Within PBEsol, monoclinic GeHfO$_8$Si$_2$ in Pm, monoclinic is found to have an average Si-site bond length (5 nearest neighbors) of 1.737 Å.

Within PBEsol, GeInSbSe4 in I-4m2 is found to have an average volume per atom of 24.7 Å³/atom.

antifluorite Mg$_2$Si was studied in SevenNet-l3i5 (machine-learned potential), where its longitudinal wave velocity of the polycrystalline aggregate equals 6.771 km s⁻¹, its transverse acoustic velocity v$_T$ in polycrystalline form equals 3.551 km s⁻¹ and its Debye temperature from elastic constants equals 425.6 K. Measurements on it find a Debye temperature of 578 K (from elastic constants, from measured elastic constants).

Within PET-OMat-S (machine-learned potential), cubic Hf$_3$NbO$_8$ in Pm-3m, cubic (-3% biaxial strain parallel to (001)) is found to have an elastic strain energy of 39.39 meV per atom and a mean in-plane normal stress in the tension-positive convention of -20.10 GPa.

Within PBEsol, In4P3As in R3m (remark: doubtful: the gap is so narrow that the bands may be inverted) is found to have an average electron effective mass of 0.02 mₑ.

Within PBE+D3(BJ), W2S3Se in Pmm2 is found to have a lattice parameter along the a axis of 3.185 Å, a length of lattice vector b of 12.34 Å, a unit cell dimension c of 5.512 Å, a crystallographic density D$_x$ of 8.322 g/cm^3, a ⟨d$_{NN}$⟩ of 2.427 Å and a shortest Se nearest-neighbour distance of 2.523 Å.

rhombohedral GeN$_2$Zn in R3m, rhombohedral (+1.6% biaxial strain parallel to (0001)) was studied in PBE (remark: without LO-TO splitting), where its ω$_{max}$(Γ) equals 711 cm^-1. As measured, unstrained GeN2Zn (Pna21) has a highest zone-centre phonon of 785.9 cm⁻¹ (single crystal, polarized micro-Raman).

Within PBE, a sheet of CuO$_2$Sn is found to have an enthalpy of formation of -0.79 eV/atom.

SnF2Br2 in Cmmm was studied in r2SCAN+D3(BJ) (remark: without LO-TO splitting), where its ω$_{max}$(Γ) equals 433 cm^-1.

Within PET-OMat-S (machine-learned potential), epsilon-FeSi-type NiSi is found to have a B$_0$ of 180 GPa. As measured, NiSi (P213) has a bulk modulus of 161 GPa (powder, diamond anvil cell XRD at room temperature).

GaAlPSb in Pmm2 was studied in LDA, where its B$_0$ equals 71 GPa.

Within TPSS, hexagonal CoPt in P6$_3$/mmc, hexagonal (antiferromagnetic order between adjacent (0001) planes) is found to have a magnetic moment of 0.00 Bohr magnetons per atom. Measurements on CoPt (L1_0, P4/mmm) find a saturation moment per atom of 0.95 μB (sample only partially ordered, neutron diffraction).